Within r²SCAN, MgZn₂Al₃ (Cmmm, No. 65) is found to have a softest optical mode frequency at q = 0 (negative if unstable) of 93.82 cm⁻¹.

NaInPbO₄ (I-4, No. 82) was studied in r²SCAN, where its electron band mass equals 0.41 m0.

Within HSE, CdAlAsSe (R3m, No. 160) is found to have a calculated smallest direct gap of 1.976 eV.

Within HSE, NaN3 (C2/m) is found to have a calculated bandgap of 5.4 eV.

Within r²SCAN, Mg₂Al₃InO₈ (Cm, No. 8) is found to have an average of the 6 shortest interatomic distances from the In site of 2.148 Å.

rock-salt indium nitride (+1.5% strain applied along the [110] axis) was studied in SevenNet-l3i5 (machine-learned potential) (remark: without LO-TO splitting), where its ω_max(Γ) equals 288 cm⁻¹. When InN (F-43m) is measured, the highest zone-centre phonon is 457 cm⁻¹ (film, Raman scattering).

Within MS-B86bl, V₂Co (I4/mcm, No. 140) is found to have a mean atomic volume of 12 Å³/atom.

Within HSE06+D3, scandium iodide (ScI₃) (R-3, No. 148) (biaxial ε∥ = +1.5%, (0001) plane) is found to have a calculated bandgap of 3.3 eV.

Within rev-vdW-DF2, N₂Se₃O (Cc, No. 9) is found to have a harmonic average of the effective mass of holes over crystal directions of 2.766 m0.

Within HSE, InBSb₂ (P-4m2, No. 115) is found to have a C44 of 38.85 GPa, a Poisson's ratio νH in the Hill approximation of 0.268, a theoretical Vickers hardness (Hv, empirical model) of 5.432 GPa, a longitudinal wave speed cL in a polycrystal of 4.351 km/s, a shear sound speed (polycrystalline) of 2.448 km/s and an elastic Debye temperature θD of 275.4 K.

Within r²SCAN, TaCo (Pm-3m, No. 221) (keeping the VCo lattice) is found to have a total magnetic moment per atom of 0.9 μ_B/atom.

Al₄NAs₂P (I-4, No. 82) was studied in r²SCAN, where its mean atomic volume equals 18 Å³/atom.

Hf₂ZrVN₄ (P-6m2, No. 187) was studied in r²SCAN, where its mass per unit volume equals 10.48 g cm⁻³, its average nearest-neighbor distance equals 2.208 Å, its cell length a equals 3.069 Å, its lattice parameter c equals 10.79 Å and its average of the 6 shortest interatomic distances from the V site equals 2.156 Å.

Within HISS, Zn₂PdNi (P4/mmm, No. 123) is found to have a C44 of 103.1 GPa, a Poisson's ratio νH in the Hill approximation of 0.291, a longitudinal wave speed cL in a polycrystal of 5.175 km/s, a shear sound speed (polycrystalline) of 2.809 km/s and an elastic Debye temperature θD of 397.4 K.

Ti₂Co (I4/mcm, No. 140) (keeping the Zr₂Co lattice) was studied in r²SCAN (remark: without LO-TO splitting), where its ω_max(Γ) equals 216 cm⁻¹.

Within GGA-PBEsol, VCr₃B₂ (Fmm2, No. 42) (+1.6% strain applied along the [001] axis) is found to have a calculated bandgap of 0.0 eV.

MgYAg₂ (Fm-3m, No. 225) was studied in PET-OMAD-S (machine-learned potential), where its longitudinal wave speed cL in a polycrystal equals 3.840 km/s, its shear sound speed (polycrystalline) equals 1.800 km/s and its elastic Debye temperature θD equals 220.6 K.

Within GGA-PBEsol, NiAs-type PtSn (P6₃/mmc, No. 194) (biaxial ε∥ = -0.75%, (0001) plane) is found to have a softest optical mode frequency at q = 0 (negative if unstable) of 81.12 cm⁻¹.

Within HSE, Mg₃Hf₂ZrIr₃Al₃ (Imm2, No. 44) is found to have a mean atomic volume of 16 Å³/atom.

Y₂LuAlS₆ (R3, No. 146) was studied in MACE-MPA-0 (machine-learned potential), where its formation energy per atom equals -1.8 eV/atom.

Within DFT-LDA, corundum-type gallium(III) oxide is found to have a relative total energy (C2/m phase taken as zero) of 0.47 meV atom⁻¹.

LaNiIn₃ (I-4m2, No. 119) was studied in r²SCAN, where its formation energy per atom equals -0.3 eV/atom.

ordered Sc₀.₇₅In₀.₂₅N (P-43m, No. 215) was studied in HSE, where its mean atomic volume equals 15 Å³/atom.

MgTaPd₆ (P4/mmm, No. 123) was studied in HSE, where its mean density of states in a window of roughly ±0.2 eV centred on EF equals 0.216 states/eV per atom.

Mg₂CdZnTe₄ (P-4m2, No. 115) (biaxial ε∥ = +3%, (110) plane) was studied in N12-SX, where its calculated smallest direct gap equals 2.236 eV.

Hf₂Nb₃V₃S₁₂ (P1, No. 1) was studied in HSE03, where its calculated bandgap equals 1.2 eV.

Within HSE06+D3, GaPSe₄ (P-42c, No. 112) (at 0.5 GPa) (remark: without LO-TO splitting) is found to have an ω_max(Γ) of 467 cm⁻¹.

Within r²SCAN, WAu5 (P2/m) (remark: doubtful: the cells may be in different spin or electronic states, so their differences needn't come from the stated change) is found to have a mean atomic volume of 17 Å³/atom.

Within HISS, W2AlInO8 (Cm) is found to have a mean atomic volume of 11 Å³/atom.

CdMgPt₂Al (I-4m2, No. 119) was studied in optPBE-vdW, where its mean density of states in a window of roughly ±0.2 eV centred on EF equals 0.240 states/eV per atom.

In₂Al₅As₅Bi₂ (R3m, No. 160) was studied in PET-MAD-S 1.6 (machine-learned potential), where its C44 equals 23.12 GPa, its Poisson's ratio νH in the Hill approximation equals 0.287, its longitudinal wave speed cL in a polycrystal equals 4.306 km/s, its shear sound speed (polycrystalline) equals 2.353 km/s and its elastic Debye temperature θD equals 260.6 K.

Within r²SCAN, Ti₆Rh₂MnCo₃ (I4mm, No. 107) is found to have a mean density of states in a window of roughly ±0.4 eV centred on EF of 0.645 states/eV per atom, a spin polarization near the Fermi level of 44.44 % and a largest on-site spin moment of 1.461 μ_B.